With DFT (PBE), we obtain for the (11-20) surface of Ni3Cu3Al2 (R-3m) (6.1 Å film) a mean nearest-neighbour (NN) spacing of 2.446 Å, a z_max − z_min of the slab's atomic positions of 4.133 Å and a minimum interatomic distance of 2.388 Å.

Calculations on Zr₂Au (I4/mmm) with SevenNet-l3i5 (machine-learned potential) yield a formation enthalpy of -0.4 eV/atom.

Calculations on the (110) facet of InCuAuCo (F-43m) (film thickness 4.3 Å) with MACE-MPA-0 (machine-learned potential) yield a γ_surf of 0.8 J/m^2.

Calculations on the (11-20) facet of B₂AsSb (R3m) (film thickness 7.0 Å) with DFT (LDA) yield a γ_surf of 1.5 J/m^2.

With EAM (force field), we obtain for eta2-CuAl a V/N of 13 Å3/atom. In the lab, it shows a volume of 14.03 Å³/atom (diffraction).

With PBE+D3(BJ), we obtain for neutral interstitial Te (Teᵢ) in BiSbSeTe₂ (P1) (30-atom host supercell, chemical potentials taken from the elemental phases) an E_form of 1.5 eV.

With DFT (PBEsol), we obtain for the (11-20) facet of ordered Ga₀.₇₅Al₀.₂₅As (R3m) (film thickness 8.0 Å) a mean nearest-neighbour (NN) spacing of 2.434 Å, a z_max − z_min of the slab's atomic positions of 6.546 Å and a minimum interatomic distance of 2.419 Å.

With DFT (PBE), we obtain for a neutral Cd-on-Te antisite (CdTe) (next to 1 Cd and 3 Mg) in ordered Mg₀.₅Cd₀.₅Te (R3m) (biaxially strained by -2% in the (0001) plane ({111} in cubic notation), cell of 28 atoms) a calculated widest band gap in the vicinity of the Fermi level of 0.810 eV and a calculated highest occupied to lowest unoccupied eigenvalue gap of 0.413 eV.